DFT results

| Formula | Space group | System | Method | Volume [Å³/atom] | experiment |
|---|---|---|---|---|---|
| GaAu$_{2}$Mg | Fm$\bar{3}$m, No. 225 | (001) biaxial strain, ε = +2.4% | DFT-r2SCAN | 17.0 | unstrained GaAu2Mg (P63/mmc): volume 17.91 Å³/atom (297 K, diffraction) |
| AlNb$_{2}$N | P6$_{3}$/mmc, No. 194 | (10$\bar{1}$0) biaxial strain, ε = -2.4% | MACE-MPA-0 (machine-learned potential) | 13.9 | - |